First-principles data

| Formula | Space group | Case | Theory | Remark | Result | measured |
|---|---|---|---|---|---|---|
| tetragonal PTa2 | I4/mcm, tetragonal | - | hybrid DFT (HSE06) | - | density of states within about 0.2 eV of the Fermi energy 0.531 states/eV per atom | - |
| trigonal Ga2LaSi2 | P-3m1, trigonal | on the lattice of LaAl2Si2 | DFT (PBEsol) | - | density of states within about 0.2 eV of the Fermi energy 0.474 states/eV per atom | - |
| hexagonal GePd2 | P6_3/mmc, hexagonal | - | DFT (LDA) | - | density of states within about 0.2 eV of the Fermi energy 0.554 states/eV per atom | - |
| A15 CoV3 | - | +2% biaxial strain in the (110) plane | DFT (LDA) | - | density of states within about 0.2 eV of the Fermi energy 0.851 states/eV per atom | - |
| rhombohedral FeLaO6Ti2 | R3, rhombohedral | - | vdW-DF-C09 | - | density of states within about 0.2 eV of the Fermi energy 0.606 states/eV per atom; spin polarization near the Fermi level -84.46 %; highest spin moment of any atom 3.402 μ_B | - |
| monoclinic NbPt2Se4Te2 | Cm, monoclinic | -0.5% uniaxial strain along [010] | EV93 | - | density of states within about 0.2 eV of the Fermi energy 0.465 states/eV per atom | - |
| hexagonal BiCuInNi3 | P-6m2, hexagonal | - | DFT (PBEsol) | - | density of states within about 0.2 eV of the Fermi energy 0.484 states/eV per atom | - |
| Pb2CuO2Cl2 | I4/mmm | - | GAM | - | density of states within about 0.2 eV of the Fermi energy 0.158 states/eV per atom | - |
| Pt2FeSi | Fmmm | - | DFT (PBEsol) | - | density of states within about 0.2 eV of the Fermi energy 0.486 states/eV per atom; spin polarization near the Fermi level -32.20 %; highest spin moment of any atom 2.296 μ_B | - |
| Ti2VSe6 | C2/m | on the lattice of Mo2VSe6 | TASK | doubtful: a missing or small moment may come from starting with too little spin, or none | density of states within about 0.2 eV of the Fermi energy 0.542 states/eV per atom | - |
| Ti2W2C3 | R3m | - | DFT (PBEsol) | - | density of states within about 0.2 eV of the Fermi energy 0.481 states/eV per atom | - |
| tetragonal GaMn2NNi | P4/mmm, tetragonal | - | DFT (PBEsol) | - | density of states within about 0.2 eV of the Fermi energy 0.568 states/eV per atom; spin polarization near the Fermi level -0.32 %; arithmetic mean of the Voigt and Reuss shear moduli 93.73 GPa; aggregate Young's modulus Y (VRH) 246.2 GPa; C11 411.9 GPa; C12 178.8 GPa | - |
| rhombohedral FeNb3Zr | R3m, rhombohedral | - | DFT (PBEsol) | - | density of states within about 0.2 eV of the Fermi energy 0.935 states/eV per atom | - |
| orthorhombic CoGe3Ni3Zr2 | Amm2, orthorhombic | -1% biaxial strain in the (001) plane | OFR2 | - | density of states within about 0.2 eV of the Fermi energy 0.633 states/eV per atom | - |
| monoclinic Nb2S2SeTe | Pm, monoclinic | on the lattice of Ti2S2SeTe | r2SCAN+rVV10 | - | density of states within about 0.2 eV of the Fermi energy 0.688 states/eV per atom | - |
| monoclinic Hf2NiSi2 | C2/m, monoclinic | +1.2% biaxial strain in the (001) plane | hybrid DFT (HSE06) | - | density of states within about 0.2 eV of the Fermi energy 0.361 states/eV per atom; energy difference ΔE with respect to the unstrained lattice 3.481 meV atom⁻¹; mean in-plane stress σ∥ (positive = tensile) 3.174 GPa | - |
| bcc Nb | - | -0.8% biaxial strain in the (110) plane | AM05 | - | density of states within about 0.2 eV of the Fermi energy 1.553 states/eV per atom; mean carrier speed at the Fermi energy 5.499 10⁵ m/s | - |
| tetragonal V5Zr4 | I4/mmm, tetragonal | - | r2SCAN+D3(BJ) | - | density of states within about 0.2 eV of the Fermi energy 1.128 states/eV per atom; spin polarization near the Fermi level -25.91 %; highest spin moment of any atom 2.042 μ_B | - |
| orthorhombic AsIn3P2 | Immm, orthorhombic | - | mBEEF | - | density of states within about 0.2 eV of the Fermi energy 0.511 states/eV per atom | - |
| tetragonal Fe5Nb4Sc | P4/mmm, tetragonal | +1.2% uniaxial strain along [100] | DFT (r2SCAN) | - | density of states within about 0.2 eV of the Fermi energy 0.693 states/eV per atom; spin polarization near the Fermi level 53.05 %; highest spin moment of any atom 1.651 μ_B | - |
| bcc In | - | - | hybrid DFT (HSE06) | - | density of states within about 0.2 eV of the Fermi energy 0.441 states/eV per atom; mean carrier speed at the Fermi energy 15.79 10⁵ m/s; C11 37.69 GPa; C12 38.45 GPa; C44 9.24 GPa | - |
| CoPd3 | R-3m | at 5 GPa | hybrid DFT (HSE06) | - | density of states within about 0.2 eV of the Fermi energy 0.388 states/eV per atom; spin polarization near the Fermi level -37.86 %; highest spin moment of any atom 2.330 μ_B | CoPd3 (alloy, Fm-3m) at ambient pressure: ordered moment 2 μB (for Co, neutron diffuse scattering) |
| Zr5Cu2In | I4/mmm | - | DFT (PBEsol) | - | density of states within about 0.2 eV of the Fermi energy 0.823 states/eV per atom | - |
| orthorhombic Ga2LaPt | Cmmm, orthorhombic | - | DFT (r2SCAN) | - | density of states within about 0.2 eV of the Fermi energy 0.488 states/eV per atom | - |
| monoclinic CuY2Zn2 | C2/m, monoclinic | on the lattice of La2Zn2Cu | DFT (PBEsol) | - | density of states within about 0.2 eV of the Fermi energy 0.821 states/eV per atom; arithmetic mean of the Voigt and Reuss shear moduli 20.27 GPa; aggregate Young's modulus Y (VRH) 52.78 GPa; polycrystalline Poisson's ratio ν (Hill average) 0.302; isotropic aggregate VP 3.580 km/s; transverse sound velocity vt of the polycrystalline aggregate 1.907 km/s | - |
| orthorhombic GeHf3O | Cmcm, orthorhombic | +2.4% uniaxial strain along [100], other dimensions held | mBEEF | - | density of states within about 0.2 eV of the Fermi energy 0.306 states/eV per atom | - |
| tetragonal Ag2CoY3 | P4/mmm, tetragonal | - | WC | - | density of states within about 0.2 eV of the Fermi energy 0.767 states/eV per atom; spin polarization near the Fermi level 4.58 %; highest spin moment of any atom 0.992 μ_B | - |
| hcp Sc | P63/mmc | - | DFT (PBEsol) | - | density of states within about 0.2 eV of the Fermi energy 1.942 states/eV per atom; mean carrier speed at the Fermi energy 2.345 10⁵ m/s; arithmetic mean of the Voigt and Reuss shear moduli 34.51 GPa; aggregate Young's modulus Y (VRH) 86.20 GPa; polycrystalline Poisson's ratio ν (Hill average) 0.249; isotropic aggregate VP 5.719 km/s | shear modulus 29.1 GPa (hexagonal), Young's modulus 75.2 GPa (α, hcp, 300 K), Poisson's ratio 0.279 (polycrystal, 295 K), longitudinal speed of sound 5.57 km/s (polycrystal, transducer transit time) |
| LuRuZn4 | F-43m | - | HISS+SOC | doubtful: the average over energy may be far from the value at the Fermi level itself, and can even change the other way | density of states within about 0.2 eV of the Fermi energy 0.292 states/eV per atom | - |
| tetragonal GePrTi | P4/nmm, tetragonal | +1.6% biaxial strain in the (100) plane | DFT (r2SCAN) | doubtful | density of states within about 0.2 eV of the Fermi energy 1.129 states/eV per atom; spin polarization near the Fermi level 22.97 % | - |
| orthorhombic GaRh2Sc | Cmcm, orthorhombic | - | DFT (PBEsol) | - | density of states within about 0.2 eV of the Fermi energy 0.578 states/eV per atom; arithmetic mean of the Voigt and Reuss shear moduli 53.11 GPa; aggregate Young's modulus Y (VRH) 143.9 GPa; polycrystalline Poisson's ratio ν (Hill average) 0.355; isotropic aggregate VP 5.192 km/s; transverse sound velocity vt of the polycrystalline aggregate 2.465 km/s | - |
| hexagonal Nb5Ta | P-62m, hexagonal | on the lattice of Hf5Ta | WC | - | density of states within about 0.2 eV of the Fermi energy 1.828 states/eV per atom | - |